First-principles data

Task: estimate the HSE06+D3 result for TePCl in P3m1 (on the lattice of TeAsCl).
Answer: bulk modulus 16 GPa

Task: estimate the r2SCAN result for Pb4ZnS5 in R-3m (with the lattice vectors of Pb4CdS5).
Answer: mean electron effective mass 0.28 m_e

Task: estimate the rVV10 result for C6H2Br2N2O in P212121.
Answer: volume 13.8 Å³/atom
Experiment gives it a volume of 13.87 Å³/atom (200 K, diffraction).

Task: estimate the PBEsol+DMFT result for ScNbMnFe in P-43m.
Answer: largest lasting moment of a d shell in the paramagnet 0.496 μB, largest instantaneous moment of a d shell 1.932 μB and mass enhancement of the quasiparticles 1.420

Task: estimate the r2SCAN result for Cu6BiSbSe8 in Amm2 (+3.6% biaxial strain in the (001) plane, other dimensions held) (remark: doubtful).
Answer: energy relative to the unstrained cell 21.68 meV/atom

Q: What does PBEsol give for MAX-phase V2GaC (+1.2% isotropic strain within the (10-10) plane)?
A: The density of states within about 0.2 eV of the Fermi level is 0.574 states/eV per atom, the energy relative to the unstrained cell is 4.168 meV/atom and the mean in-plane stress, positive in tension is 4.731 GPa.

Q: What does PET-OMat-S (machine-learned potential) give for CrNbZn4 in F-43m?
A: The volume is 14.5 Å³/atom.

Task: estimate the r2SCANh result for β-CoB4O7 (ferromagnetic).
Answer: largest spin moment on one atom 2.748 μB

Task: estimate the LDA result for TiAuF6 in Fm-3m (remark: doubtful: it includes the strain energy of another functional's geometry).
Answer: formation energy -2.48 eV/atom

Q: What does SevenNet-l3i5 (machine-learned potential) give for ScPd6Sb in P4/mmm (-1.2% isotropic strain within the (100) plane)?
A: The energy relative to the unstrained cell is 3.616 meV/atom and the mean in-plane stress, positive in tension is -2.951 GPa.

Q: What does r2SCAN give for Sr4ZnCdSn4O2S12 in P-4 (on the lattice of Sr4ZnCdGe4O2S12)?
A: The mean electron effective mass is 0.27 m_e.

Task: estimate the r2SCAN result for SiGe5O12 in Cm.
Answer: volume 14.3 Å³/atom

Task: estimate the HSE06 result for MgTe in F-43m (at 4.5 GPa).
Answer: mean electron effective mass 0.35 m_e

Q: What does r2SCAN give for W2NbAl5 in I4/mmm?
A: The density is 7.981 g/cm³, the mean distance to the nearest neighbour is 2.724 Å, the lattice constant a is 3.853 Å, the lattice constant c is 16.70 Å and the mean distance from the W site to its 12 nearest neighbours is 2.786 Å.

Q: What does EAM (force field) give for Ti2FeCo2 in Immm (+2% strain along [001], no Poisson relaxation)?
A: The energy relative to the unstrained cell is 3.848 meV/atom and the uniaxial stress, positive in tension is 4.287 GPa.

Task: estimate the HSE06 result for Ti5In4Ge in P4/mmm.
Answer: computed band gap 0.00 eV

Q: What does MS0 give for Ti2W7 in P-3m1 (+3.6% strain applied along the [1-100] axis)?
A: The density of states within about 0.2 eV of the Fermi level is 0.641 states/eV per atom.

Q: What does HSE06 give for Sc2TaNbO8 in Pnc2 (at 16 GPa)?
A: The computed smallest direct gap is 4.768 eV.

Q: What does r2SCAN give for Sc4AuAg2Al in R-3m (on the lattice of Sc4AuAg2In)?
A: The bulk modulus is 81 GPa.

Q: What does SevenNet-0 (machine-learned potential) give for BeCu2PbTe4 in Fmm2?
A: The volume is 28.7 Å³/atom.

Task: estimate the HSE06+D3 result for C12H8AgN5O3 in C2.
Answer: computed band gap 3.35 eV

Task: estimate the PBEsol result for TiAg2Al in Fm-3m.
Answer: volume 16.1 Å³/atom

Q: What does revTPSS give for Zr3Pt2Si4 in C2/m (under biaxial strain of +1.5% in the (010) plane, other dimensions fixed)?
A: The density of states within about 0.2 eV of the Fermi level is 0.304 states/eV per atom, the energy relative to the unstrained cell is 8.576 meV/atom and the mean in-plane stress, positive in tension is 5.346 GPa.

Q: What does HSE06 give for Tl2GeSe3 in P-1 (+0.75% isotropic strain within the (001) plane) (remark: doubtful)?
A: The mean electron effective mass is 0.43 m_e.

Q: What does PBEsol+DMFT give for Fe3Co3Ni4 in P3m1?
A: The largest lasting moment of a d shell in the paramagnet is 1.542 μB, the largest instantaneous moment of a d shell is 2.270 μB and the mass enhancement of the quasiparticles is 2.451.

Task: estimate the LAK result for PbSi4C3Ge2 in Imm2 (remark: doubtful: it includes the strain energy of another functional's geometry).
Answer: formation energy 0.34 eV/atom

Task: estimate the PET-OMat-S (machine-learned potential) result for Sc4AgHg2In in R-3m.
Answer: formation energy -0.40 eV/atom

Q: What does PBEsol give for PtZn8 in I4/mmm (+2% isotropic strain within the (001) plane) (remark: doubtful)?
A: The energy relative to the unstrained cell is 3.265 meV/atom.

Task: estimate the r2SCAN result for Ti4AuC2As in P-6m2 (+1.5% strain applied along the [11-20] axis).
Answer: density of states within about 0.2 eV of the Fermi level 0.676 states/eV per atom, energy relative to the unstrained cell 1.628 meV/atom and uniaxial stress, positive in tension 2.615 GPa

Task: estimate the r2SCAN result for Pd3Pt3Ge8 in P2/m (P2/m-ordered, unlike-pair fraction 100%).
Answer: density of states within about 0.4 eV of the Fermi level 0.333 states/eV per atom

Q: What does LDA give for LiZrRhGe in F-43m?
A: The hole mass (harmonic mean over directions) is 0.914 m_e, the shear modulus (Hill average) is 73.57 GPa, the Young's modulus (Hill average) is 191.1 GPa, the elastic constant C11 is 217.9 GPa and the elastic constant C12 is 128.7 GPa.

Task: estimate the PET-OMat-S (machine-learned potential) result for ordered Sn0.5Si3.5C in Imm2.
Answer: bulk modulus 96 GPa